compound, symmetry, case, method, remark, result, lab value
GdBi2O4Cl, "P4/mmm, tetragonal", -, MACE-MPA-0 (machine-learned potential), -, volume 17.6 Å³ per atom, volume 16.75 Å³/atom (diffraction)
VW3Ge2Si6(100) surface, "C2/m, monoclinic", slab thickness = 11.8 Å, r²SCAN, -, surface energy 2.21 J/m², -
LiPd2Sn, -, "(110) film, ≈9 Å thick, Sn → Hf substitution at the outermost Sn sites", AM05, doubtful, density of states within about 0.2 eV of the Fermi level 0.472 states/eV per atom, -
W2Si3Ge(010) surface, "Amm2, orthorhombic", slab thickness = 4.6 Å, GGA-PBE, -, work function 4.62 eV, -
ScSb3Te6, "Cm, monoclinic", "neutral Te vacancy (site 4 of 6), 30 atoms per supercell, pure elements as reference", LAK, doubtful: it includes the strain energy of another functional's geometry, defect formation energy 0.62 eV, -
Ga2Al2GeO8(001) surface, "C2/m, monoclinic", slab thickness = 7.6 Å, GGA-PBEsol, -, calculated smallest direct gap 1.326 eV, -
ferroelectric LiNbO3(11-20) surface, -, slab thickness = 5.1 Å, HSE06@PBE, -, calculated smallest direct gap 5.496 eV, "bulk LiNbO3 (R3c): smallest direct gap 3.8 eV (single crystal, optical absorption)"
ScAl2As3, "P-6m2, hexagonal", "neutral Sc vacancy, calculated in a cell of 24 atoms", GGA-PBEsol, -, mean outward shift of the defect site's first shell of neighbours 0.021 Å; largest shift of a host atom 0.087 Å, -